Simulation summary

monoclinic ZnHgTe2 (space group P21/m)
functional: rev-vdW-DF2
mean first-shell distance ⟨R⟩ for the Te site: 2.770 Å

hexagonal Sr2PdGa3 (space group P63/mmc)
functional: r2SCAN meta-GGA
ΔEf: -0.58 eV/atom

CrReO6 (space group P4/mmm), on the lattice of CrMoO6
functional: r2SCAN meta-GGA
nearest-neighbor distance averaged over all atoms: 1.848 Å
⟨dNN⟩ (Re site, 6-fold coordination): 1.850 Å

orthorhombic CoSeS (space group Pmn21), non-spin-polarized
functional: r2SCAN meta-GGA
remark: doubtful: it includes the strain energy of another functional's geometry
energy difference ΔE relative to the calculation started from ferromagnetic (FM) order: 156.8 meV per Co atom

Mn2Pt (space group P-3m1), at 20 GPa
functional: DFT-LDA
N(E) within ~0.2 eV of EF: 1.401 states/eV per atom
spin polarisation in the vicinity of the Fermi level: 12.16 %
highest spin moment of any atom: 2.943 μB

orthorhombic In2Ga3As5 (space group Imm2), (001) biaxial strain, ε = +3%
functional: LAK
theoretical minimum direct band gap: 0.178 eV
experiment: Ga0.6In0.4As (alloy, F-43m): band gap = 0.9 eV (polycrystal, direct, n-type, extrapolated to 0 K, optical absorption)

orthorhombic tantalum digermanide (TaGe2) (space group Pnma), +0.5% uniaxial deformation along [100]
functional: HISS
theoretical energy band gap: 0.00 eV
experiment: unstrained TaGe2 (phase not stated): band gap = 0 eV (metallic, no gap)

monoclinic benchrotrene (C9H6CrO3) (space group P21/m)
functional: rVV10
CBM effective mass: 2.75 m₀

Sn2PtS6 (space group C2/m), at 6 GPa
functional: rVV10
CBM effective mass: 0.42 m₀

orthorhombic MgZnGa2Al2O8 (space group Imm2), (001) in-plane biaxial strain of -1.5%, no out-of-plane cell relaxation
functional: GW (G₀W₀@r2SCAN)
theoretical energy band gap: 6.37 eV

trigonal Sb4TeSe3Cl4 (space group P3m1)
functional: HSE06+D3
theoretical energy band gap: 1.64 eV

trigonal Rb2RuF6 (space group P-3m1), same cell size and shape as Cs2RuF6
functional: DFT (PBEsol)
elastic constant C44: -0.46 GPa
highest spin moment of any atom: 1.266 μB

tetragonal KCrF2Cl2 (space group P4/mmm), same cell size and shape as KTiF2Cl2
functional: vdW-DF-cx
total magnetic moment per atom: 0.50 Bohr magnetons per atom

monoclinic Se3S (space group C2), ordering with C2 symmetry, 0% of pairs unlike
functional: r2SCAN+D3(BJ)
theoretical energy band gap: 1.67 eV

rhombohedral NiAu6 (space group R-3m)
functional: EAM (force field)
cell volume per atom: 16.4 Å³/atom

trigonal Ce2O2S (space group P-3m1), (0001) biaxial strain, ε = +2%
functional: DFT (PBEsol)
remark: doubtful: the average over energy may be far from the value at the Fermi level itself, and can even change the other way
spin polarisation in the vicinity of the Fermi level: 88.20 %

trigonal Ge9Si7 (space group P3m1)
functional: r2SCAN meta-GGA
cell volume per atom: 21.5 Å³/atom

tetragonal Ca2InGaN2 (space group P4mm)
functional: r2SCAN meta-GGA
cell volume per atom: 17.1 Å³/atom

tetragonal Pt4CuAl5 (space group P4/mmm)
functional: DFT (PBEsol)
cell volume per atom: 14.2 Å³/atom

rock-salt YS (space group Fm-3m)
functional: SOGGA11
cell volume per atom: 20.9 Å³/atom
experiment: volume = 20.65 Å³/atom (diffraction)

Cs4RuO4 (space group C2/m)
functional: r2SCAN meta-GGA
ΔEf: -1.39 eV/atom

orthorhombic TiCoSi (space group Pnma), +2% uniaxial deformation along [100]
functional: r2SCAN meta-GGA
N(E) within ~0.4 eV of EF: 0.699 states/eV per atom
E(ε) − E(0): 3.584 meV per atom
applied uniaxial stress (σ > 0 for tension): 4.906 GPa

K2TaNbO6 (space group Imm2)
functional: mBEEF
remark: doubtful: it includes the strain energy of another functional's geometry
ΔEf: -2.82 eV/atom

monoclinic Ca2CrSbO6 (space group C2/m), UUD spin structure
functional: optB86b-vdW+U
total magnetic moment per atom: 0.10 Bohr magnetons per atom
experiment: Ca2CrSbO6 (P21/c): saturation moment per atom = 0.235 μB (polycrystal, 2 K, magnetization)

PuAl2 (space group Cmmm)
functional: PBEsol+SOC
N(E) within ~0.4 eV of EF: 1.268 states/eV per atom
highest spin moment of any atom: 4.321 μB
largest orbital moment magnitude on any atom: 2.056 μB

cubic CaInCl6 (space group Fm-3m)
functional: r2SCAN+D3(BJ)
N(E) within ~0.2 eV of EF: 1.164 states/eV per atom

tetragonal Fr2PdF5 (space group P4/mmm), (001) biaxial strain, ε = -0.5%
functional: PET-MAD-S 1.6 (machine-learned potential)
cell volume per atom: 21.8 Å³/atom

hexagonal Ti4Al3 (space group P6/mmm)
functional: DFT (PBEsol)
cell volume per atom: 15.9 Å³/atom

PdNiSi (space group P4/nmm)
functional: r2SCAN+rVV10
ΔEf: -0.66 eV/atom

hexagonal BaAl2Ga2O7 (space group P63/m)
functional: r2SCAN+rVV10+SOC
CBM effective mass: 0.39 m₀

hexagonal Zr2CdC (space group P63/mmc)
functional: r2SCAN meta-GGA
cell volume per atom: 18.4 Å³/atom

cubic ZnLi7 (space group Fm-3m)
functional: r2SCAN meta-GGA
compression modulus: 18 GPa